NaTl-type LiIn by DFT-PBEsol => longitudinal speed of sound 3.32 km/s, transverse speed of sound 1.65 km/s, Debye temperature 187 K
Ge1 Mn1 O3 (Pbca, #61) by PBE+D3 (remark: D3 may have made this false) => longitudinal speed of sound 5.56 km/s, transverse speed of sound 2.85 km/s, Debye temperature 411 K; vs observed: Debye temperature 230 K (orthopyroxene (enstatite type), calorimetric, from heat capacity between 15.6 and 29 K); Ge1 Mn1 O3 (ilmenite structure, R-3): longitudinal speed of sound 6.96 km/s (polycrystal), transverse speed of sound 3.61 km/s (polycrystal)
Ag (Fm-3m) by AM05 => longitudinal speed of sound 3.90 km/s, transverse speed of sound 1.82 km/s, Debye temperature 235 K; vs observed: longitudinal speed of sound 3.65 km/s (polycrystal, 295 K), transverse speed of sound 1610 m/s, or 1.61 km/s (298 K), Debye temperature 215 K (fcc, 298 K)
W (Im-3m) by revTPSS => longitudinal speed of sound 5.34 km/s, transverse speed of sound 2.92 km/s, Debye temperature 388 K; vs observed: longitudinal speed of sound 5.41 km/s (bulk (plate) velocity, drawn), transverse speed of sound 2890 m/s (298 K, annealed), Debye temperature 383 K (compiled low-temperature limit)
rutile-type CrO$_2$ by BEEF-vdW => longitudinal speed of sound 8.79 km/s, transverse speed of sound 4.88 km/s, Debye temperature 743 K
Ge-I by DFT (r2SCAN) => longitudinal speed of sound 5.24 km/s, transverse speed of sound 3.23 km/s, Debye temperature 372 K; vs observed: longitudinal speed of sound 5.41 km/s, transverse speed of sound 3.1 km/s (293 K), Debye temperature 360 K (approximate value)
tiemannite (HgSe) by DFT-PBE => longitudinal speed of sound 2.84 km/s, transverse speed of sound 1.35 km/s, Debye temperature 143 K; vs observed: Debye temperature 151 K
marokite (CaMn$_2$O$_4$) by revPBE => longitudinal speed of sound 5.41 km/s, transverse speed of sound 3.41 km/s, Debye temperature 474 K